We ran PET-OMat-S (machine-learned potential) on Sc7AlN8 in P2/m and found that its lowest optical-branch frequency at the BZ center (negative for an imaginary mode) is 142.5 cm-1.
When trigonal PbMg₅SeTe₅ in P3m1 is calculated with MACE-MPA-0 (machine-learned potential), the average volume per atom is 35 Å^3/atom.
When monoclinic CdHg₂Te₃ in Cm is calculated with DFT-PBEsol, the average volume per atom is 34 Å^3/atom.
When monoclinic HfZr₃O₈ in C2/m (at 16 GPa) is calculated with HSE06@PBE, the calculated energy gap is 5.6 eV.
When HfMnCo in Imma is calculated with DFT-PBEsol (remark: not the ground state), the average volume per atom is 13 Å^3/atom.
When rhombohedral Sc₂MgHfO₆ in R3̄ (at 3 GPa) is calculated with DFT-r2SCAN (remark: doubtful), the hole conductivity effective mass (directional harmonic mean) is 2.475 mₑ.
We ran DFT-PBEsol on monoclinic Y₂ScGaAlN₅ in Cm (+0.75% uniaxial strain along [100]) and found that its E(ε) − E(0) is 0.501 meV atom⁻¹ and its axial stress under uniaxial loading (tensile positive) is 1.995 GPa.
We ran DFT-PBE on tetragonal ZrCoCuAs in I4₁/amd and found that its cell parameter a is 3.769 Å and its unit cell dimension c is 33.68 Å.
We ran DFT (LDA) on monoclinic SnGe₂SiO₈ in C2/m (-3% biaxial strain in the (001) plane) and found that its longest Sn–X distance (X = first-shell neighbor) is 2.018 Å and its relative change in the (001) interplanar spacing is 3.246 %.
We ran DFT-PBE on monoclinic Y₃AlO₆ in Cm and found that its average volume per atom is 13 Å^3/atom.
When ReNiP in P-62m is calculated with PET-OMat-S (machine-learned potential), the bulk elastic modulus is 256 GPa.
When cubic Mg₃CdO₄ in Pm3̄m is calculated with DFT-HSE06 (remark: doubtful: the step to a band edge, which was taken from another method's bands, may not hold here), the calculated energy gap is 2.6 eV.
We ran DFT-PBE on monoclinic SnWO₅ in Pm and found that its calculated energy gap is 0.6 eV.
When hexagonal Cs₃Ni₂F₉ in P6₃/mmc is calculated with PBE+U, the cell parameter a is 6.365 Å and the unit cell dimension c is 15.12 Å.
We ran DFT-PBEsol on tetragonal Pb₂HfNbO₆ in P4/mmm and found that its electronic DOS in a window of about ±0.2 eV centered on the Fermi energy is 0.335 states/eV per atom.
As measured, RbI (Fm-3m) at ambient pressure has an electron mass of 0.72 m_e (polaron mass, low temperature, cyclotron resonance). We ran DFT-r2SCAN on rock-salt RbI (at 4.5 GPa) and found that its electron effective mass is 0.47 mₑ.
We ran revTPSS on hexagonal Mo₂GeSn in P6̄m2 (at 4 GPa) (remark: doubtful) and found that its D(EF) is 0.830 states/eV per atom and its average Fermi velocity is 2.533 10⁵ m/s.
When trigonal GaAlInP₃ in P3m1 is calculated with PET-MAD-S 1.6 (machine-learned potential), the average volume per atom is 22 Å^3/atom.
When K3IBr2 in P-3m1 is calculated with DFT (LDA), the average volume per atom is 35 Å^3/atom.
We ran DFT-HSE06 on monoclinic Y₄Sc₂AlInN₈ in Pm and found that its calculated energy gap is 1.6 eV.
Experiment gives HgS (F-43m) an optical gap of 0.54 eV (film, absorption edge from transmission and reflection). We ran DFT-HSE06 on β-HgS and found that its calculated direct gap Eg,dir is 0.254 eV.
When Mn in P4132 is calculated with DFT-PBE, the electronic DOS in a window of about ±0.4 eV centered on the Fermi energy is 1.544 states/eV per atom.
We ran DFT-PBEsol on orthorhombic Ag₃Cu₃SnSb in Pmm2 (at 4 GPa) and found that its electronic DOS in a window of about ±0.2 eV centered on the Fermi energy is 0.214 states/eV per atom.
When monoclinic HfNbGe₂Si₂ in C2 (+1% uniaxial strain along [010]) is calculated with DFT-PBE, the longest Hf–X distance (X = first-shell neighbor) is 3.371 Å and the mean transverse normal strain is -0.109 %.
We ran SevenNet-0 (machine-learned potential) on rhombohedral CrMoN₂ in R3̄m (remark: not the ground state; without LO-TO splitting) and found that its ω_max(Γ) is 662 cm-1.
When orthorhombic FePtNi₂ in Pmmm (+1.6% biaxial strain in the (001) plane) is calculated with DFT-PBEsol, the electronic DOS in a window of about ±0.2 eV centered on the Fermi energy is 1.162 states/eV per atom, the average Fermi velocity is 2.485 10⁵ m/s, the near-EF spin polarization is -59.24 %, the largest local spin magnetic moment μ_spin is 2.849 Bohr magnetons, the E(ε) − E(0) is 6.579 meV atom⁻¹ and the mean in-plane stress σ∥ (positive = tensile) is 5.347 GPa.
We ran PBE0@PBE on monoclinic B₂Nb₂SO₇ in Cm (-1% biaxial strain in the (010) plane) and found that its calculated energy gap is 3.2 eV.
When hexagonal Ag₂CuSn in P6̄m2 (at 4 GPa) is calculated with MS2, the electronic DOS in a window of about ±0.2 eV centered on the Fermi energy is 0.327 states/eV per atom.
We ran WC on cubic Eu₃FeO in Pm3̄m (remark: doubtful) and found that its electronic DOS in a window of about ±0.2 eV centered on the Fermi energy is 1.551 states/eV per atom and its near-EF spin polarization is -45.50 %.
We ran DFT-PBEsol on stishovite (SiO₂) in P4₂/mnm (at 8 GPa) and found that its relative volume variation is -2.562 %.
When tetragonal BaPd₂Sb₂ in P4/mmm (-1% biaxial strain in the (001) plane) is calculated with DFT (LDA), the electronic DOS in a window of about ±0.2 eV centered on the Fermi energy is 0.450 states/eV per atom.
When monoclinic Li₂SeO₃ in Cc is calculated with MACE-MPA-0 (machine-learned potential), the GH is 27.47 GPa, the Hill-averaged Young's modulus is 69.85 GPa, the VRH Poisson's ratio is 0.271, the longitudinal sound velocity vl (polycrystalline) is 5.216 km/s, the transverse elastic wave velocity in the polycrystal is 2.922 km/s and the Debye characteristic temperature from elastic data is 421.6 K.